Calculated properties

When Ag (Fm-3m) is calculated with PBEsol, the volume is 17 Å³ per atom. In the lab, it shows a volume of 17.06 Å³/atom (diffraction).
When TiCr2NbO8 (Cmmm) (at 4 GPa) is calculated with r²SCAN, the magnetic moment per atom is 0.4 Bohr magnetons per atom.
When LuScTaNbO8 (P2) is calculated with PBEsol, the volume is 12 Å³ per atom.
When Si$_{5}$C$_{3}$Ge$_{2}$ (I$\bar{4}$m2) is calculated with PBE, the volume is 14 Å³ per atom.
We ran r²SCAN on ordered Sn$_{0.25}$Ge$_{0.5}$Si$_{0.25}$O$_{2}$ (C2/m) (+1% biaxial strain parallel to (001)) and found that its longest O–X distance (X = first-shell neighbor) is 2.042 Å and its strain along the (001) plane normal is -1.009 %.
When Ni$_{2}$PtFe$_{9}$ (P4/mmm) is calculated with EAM (force field) (remark: doubtful: it relaxed to a cell whose proportions differ from the given one's by over 8%), the volume is 12 Å³ per atom.
We ran PBEsol on ordered Ba$_{0.5}$Sr$_{0.5}$TiO$_{3}$ (Pmm2) (ε_[100] = +2.25%, uniaxial) and found that its longest Ba–X distance (X = first-shell neighbor) is 2.855 Å and its average strain perpendicular to the loading direction is -0.671 %.
We ran GW (G₀W₀@PBE) on wurtzite AlP (P6$_{3}$mc) and found that its calculated lowest direct band-gap energy E$_{dir}$ is 3.296 eV. Measurements on AlP (cubic, F-43m) find a smallest direct gap of 3.6 eV (4.2 K, at Γ point).
When Ni2In-type SnMn$_{2}$ (P6$_{3}$/mmc) is calculated with revPBE, the calculated E$_{gap}$ is 0.0 eV.
When SiO$_{2}$ (Fd$\bar{3}$m) (ε_[001] = +2.4%, uniaxial) is calculated with PBE, the electron effective mass is 1.51 mₑ. Experiment gives SiO2 (amorphous) an electron mass of 0.5 m_e (film, tunnelling effective mass, thermally grown thin oxide, Fowler-Nordheim tunnelling).
We ran MS2 on ordered MoReS$_{0.5}$Se$_{3.5}$ (P3m1) and found that its electronic DOS in a window of about ±0.4 eV centered on the Fermi energy is 0.580 states/eV per atom.
When InCuNi (P3m1) (under 15 GPa pressure) is calculated with PBEsol, the volume change is -8.450 %.
When Cs$_{4}$P$_{2}$S$_{5}$ (Cm) is calculated with PBEsol, the formation enthalpy is -0.9 eV per atom.
When MoWO$_{5}$ (Amm2) (+1.2% biaxial strain parallel to (001)) is calculated with r²SCAN, the volume is 13 Å³ per atom.
When Hf$_{8}$O$_{13}$ (R$\bar{3}$) (+1.6% biaxial strain parallel to (10$\bar{1}$0)) is calculated with PBE0@PBE, the calculated E$_{gap}$ is 2.0 eV.
When tetragonal V$_{2}$ZnO$_{4}$ (ε_[110] = -1.2%, uniaxial) is calculated with LDA, the electronic DOS in a window of about ±0.4 eV centered on the Fermi energy is 0.672 states/eV per atom and the largest on-site spin moment is 1.462 μB. In experiments on unstrained V2ZnO4 (I41/amd), the ordered moment is 0.65 μB (for V, 1.8 K, neutron powder diffraction).
When WNbS$_{2}$Se$_{2}$ (P$\bar{6}$m2) (under 0.5 GPa pressure) is calculated with GFN1-xTB (tight binding), the electronic DOS in a window of about ±0.2 eV centered on the Fermi energy is 0.823 states/eV per atom.
We ran PBE on GaSc$_{2}$N$_{3}$ (C2/m) (ε_[100] = -1%, uniaxial) and found that its longest Ga–X distance (X = first-shell neighbor) is 2.299 Å and its average strain perpendicular to the loading direction is 0.247 %.
We ran HSE06 on ordered Zr$_{0.5}$Ti$_{0.5}$O$_{2}$ (Cmmm) (+2% biaxial strain parallel to (001)) and found that its calculated lowest direct band-gap energy E$_{dir}$ is 3.745 eV. When unstrained Zr0.5Ti0.5O2 (alloy, Pbcn) is measured, the band gap is 3.65 eV (diffuse reflectance at room temperature).
We ran rev-vdW-DF2 on ordered GeS$_{0.25}$Se$_{0.75}$ (Pm) (ε_[001] = +0.5%, uniaxial) and found that its electron effective mass is 0.24 mₑ.
When RuNbO4 (Cmmm) (+1.6% uniaxial strain along [100]) is calculated with MACE-MPA-0 (machine-learned potential), the volume is 12 Å³ per atom.
When HgMg$_{5}$Te$_{6}$ (P3m1) is calculated with LDA, the density is 4.650 g/cm^3, the mean nearest-neighbor separation is 2.757 Å, the lattice parameter a is 4.514 Å and the average distance from the Mg site to its 4 nearest neighbors is 2.757 Å.
We ran PET-OMat-S (machine-learned potential) on FeSi-type RuSi (P2$_{1}$3) (under 1.5 GPa pressure) (remark: without LO-TO splitting) and found that its maximum zone-center phonon frequency (no LO-TO splitting) is 433 cm^-1.
When TaVO5 (Pm) (at 3 GPa) is calculated with r²SCAN (remark: doubtful), the electron effective mass is 1.45 mₑ.
When Al$_{2}$Ga$_{4}$N$_{5}$P (P3m1) is calculated with HSEsol, the calculated E$_{gap}$ is 0.0 eV.
We ran LDA on strontiofluorite (SrF$_{2}$) (+2% biaxial strain parallel to (110)) and found that its volume is 16 Å³ per atom. Measurements on unstrained SrF2 (Fm-3m) find a volume of 16.26 Å³/atom (diffraction).
When AlB$_{3}$As$_{4}$ (P$\bar{4}$3m) is calculated with PBEsol, the density is 4.691 g/cm^3, the mean nearest-neighbor separation is 2.157 Å, the lattice parameter a is 5.028 Å and the average distance from the B site to its 4 nearest neighbors is 2.133 Å.
When Cs2VF5 (Cmcm) is calculated with PBE+U, the magnetic moment per atom is 0.2 Bohr magnetons per atom.
We ran optB88-vdW on CrSi$_{2}$ (P6$_{4}$22) and found that its electron effective mass is 0.86 mₑ. Experiment gives it an electron mass of 12 m_e (C40, density-of-states).
When MoCrN$_{2}$ (Cm) (under biaxial strain of +2.4% in the (100) plane, other dimensions fixed) is calculated with PBEsol (remark: doubtful: the cells may differ in a second way, such as a distortion that only some of them made, so their differences needn't come from the stated change), the electronic DOS in a window of about ±0.4 eV centered on the Fermi energy is 0.552 states/eV per atom and the ΔE vs. the undeformed cell is 24.66 meV/atom.
We ran revPBE on ordered Ti$_{0.75}$Hf$_{0.25}$ (P6$_{3}$/mmc) (using the Ti$_{3}$Al cell parameters) and found that its electronic DOS in a window of about ±0.2 eV centered on the Fermi energy is 0.973 states/eV per atom.
When ordered PbGe$_{0.5}$Si$_{0.5}$O$_{4}$ (C2/m) is calculated with HSE06@PBE (remark: doubtful: the step to a band edge, which was taken from another method's bands, may not hold here), the calculated E$_{gap}$ is 0.3 eV.